DFT results

crystal & symmetry & system & functional & remark & result & experimental value \\
\hline
Ga$_2$Al$_2$P$_3$As & #6 & +2.4% equibiaxial strain in (100) & PBE+D3(BJ) & - & mean atomic volume 21.8 Å^3/atom & - \\
Ge$_2$VSbTe$_5$ & #156 & -1.5% equibiaxial strain in (0001) & HSE06 & doubtful: the run may have ended in a false, metastable or unconverged electronic or spin state & theoretical band gap 0.00 eV & - \\
VSnSe$_4$ & - & sheet, -0.75% in-plane biaxial strain & PBE & - & electron work function 5.47 eV & - \\
CuCd$_2$ZnO$_4$ & #156 & - & PBEsol & doubtful: it includes the strain energy of another functional's geometry & ΔE$_f$ -0.95 eV per atom & - \\
LiInSe2 & I4/mcm & - & r2SCAN & - & density 4.846 g/cm^3; average nearest-neighbor distance 2.766 angstrom; lattice parameter a 7.532 angstrom; lattice parameter c 6.758 angstrom; average Li-site bond length (10 nearest neighbors) 3.255 angstrom & LiInSe2 (orthorhombic, Pna21): density 4.47 g/cm³ \\
NbMo$_2$N$_3$ & #187 & - & SCAN & - & density of states N(E) averaged over approximately E$_F$ ± 0.4 eV 0.420 states/eV per atom & - \\
KAgO & #216 & - & PBE & - & lowest zone-centre optic mode frequency (negative when imaginary) 63.52 cm⁻¹ & - \\
FeCoPdCu & Pmmm & - & vdW-DF-cx & - & mean atomic volume 12.2 Å^3/atom & - \\
delta-MoN & #186 & +0.75% strain applied along the [0001] axis & PBE & doubtful & energy relative to the unstrained structure 0.930 meV atom⁻¹ & - \\
La$_2$Au$_4$CdGe & #166 & - & PBEsol & - & density of states N(E) averaged over approximately E$_F$ ± 0.2 eV 0.463 states/eV per atom & - \\
anatase HfO$_2$ & - & [110], [001] shear strain component = +3.6% & HSE06@PBE & - & theoretical band gap 6.32 eV & unstrained HfO2 (monoclinic, P21/c): band gap 6.0 eV (approximate) \\
Cd$_2$SnZnO$_4$ & #6 & (001)-plane biaxial strain: +2.4%, cell clamped out of plane & PBE+D3(BJ) & - & energy relative to the unstrained structure 10.13 meV atom⁻¹; mean in-plane normal stress in the tension-positive convention 4.454 GPa & - \\
Bi$_2$SbSe$_3$ & #156 & - & LDA & - & modulus of rigidity (Hill average) 27.07 GPa; modulus of elasticity (Hill average) 68.25 GPa; elastic stiffness coefficient c$_{11}$ 95.13 GPa; elastic stiffness coefficient c$_{12}$ 30.57 GPa; elastic stiffness coefficient c$_{13}$ 32.88 GPa; elastic stiffness coefficient c$_{33}$ 56.78 GPa & - \\
CuInS$_2$ & #156 & - & PET-MAD-S 1.6+D3(BJ) (machine-learned potential) & - & ΔE$_f$ -0.61 eV per atom & CuInS2 (I-42d): formation enthalpy -221.7 kJ/mol, or -0.5744 eV/atom \\
Pb$_4$SnSe$_5$ & #139 & +2% equibiaxial strain in (001) & GFN1-xTB (tight binding) & - & energy relative to the unstrained structure 17.03 meV atom⁻¹; mean in-plane normal stress in the tension-positive convention 5.234 GPa & - \\
pyrite-type RhSe2 & Pa-3 & - & PET-OMAD-S (machine-learned potential) & - & mean atomic volume 17.9 Å^3/atom & volume 17.84 Å³/atom (diffraction) \\
AuAlSe2 & - & sheet, +1.5% biaxial strain in its plane & PBE & - & theoretical band gap 0.66 eV & - \\
cristobalite-type BAsO$_4$ & - & +2% equibiaxial strain in (110) & HSE06@PBE & - & theoretical minimum direct band gap 6.888 eV & - \\
TaCrN$_2$ & #123 & +1.5% equibiaxial strain in (001) & SevenNet-l3i5 (machine-learned potential) & - & energy relative to the unstrained structure 6.239 meV atom⁻¹; mean in-plane normal stress in the tension-positive convention 6.407 GPa & - \\
WTaS$_4$ & #164 & - & r2SCAN & doubtful & density of states N(E) averaged over approximately E$_F$ ± 0.4 eV 0.314 states/eV per atom & - \\
KAlMo$_2$O$_8$ & #164 & +2.4% equibiaxial strain in (0001) & LDA & - & theoretical band gap 3.75 eV & - \\
AuSn3 & I4/mmm & - & MACE-MPA-0 (machine-learned potential) & - & mean atomic volume 25.0 Å^3/atom & - \\
tetragonal BaO2 & I4/mmm & +3% uniaxial strain along [110], other dimensions held & HSE06@PBE & - & theoretical minimum direct band gap 3.834 eV & - \\
CsCr$_3$TaO$_9$ & #31 & - & PBE+U & - & lattice parameter a 3.947 angstrom; b 6.269 angstrom; lattice parameter c 14.91 angstrom & - \\
Mg3Zn3SSe5 & Cm & +2.25% biaxial strain in the (001) plane, other dimensions held & LDA & - & harmonic mean of the directional hole effective masses 0.372 m_0; energy relative to the unstrained structure 9.842 meV atom⁻¹; mean in-plane normal stress in the tension-positive convention 2.847 GPa & - \\
ordered Sn$_{0.2}$Si$_{0.8}$C & #160 & +2% equibiaxial strain in (10$\bar{1}$0) & PET-OMat-S (machine-learned potential) & - & mean atomic volume 12.0 Å^3/atom & - \\
CdBr$_2$ & - & sheet, using the CdCl$_2$ cell parameters & HSE06@PBE & - & theoretical band gap 4.42 eV & - \\
CdZnSi$_2$S$_6$ & #146 & [11$\bar{2}$0], [1$\bar{1}$00] shear strain component = +1.12% & PBEsol & - & harmonic mean of the directional hole effective masses 0.621 m_0; energy relative to the unstrained structure 0.338 meV atom⁻¹; shear stress 0.526 GPa & - \\
NaFeO$_2$ & #12 & +2% equibiaxial strain in (001) & PBE+U & - & net spin moment 0.00 μ_B/atom & unstrained NaFeO2 (R-3m): saturation moment per atom 1.25 μB (in a saturating field, pulsed-field magnetization to 25 T) \\
Mg$_3$PAs & #25 & - & LDA & - & effective mass of electrons 0.15 m_0 & - \\
Ba2OTe & P3m1 & at 1.5 GPa & PBE & - & ΔV/V$_0$ -5.864 % & - \\
ordered In$_{0.5}$Al$_{0.5}$Sb & #160 & at a pressure of 8 GPa & r²SCAN+D4 & - & theoretical band gap 1.00 eV & - \\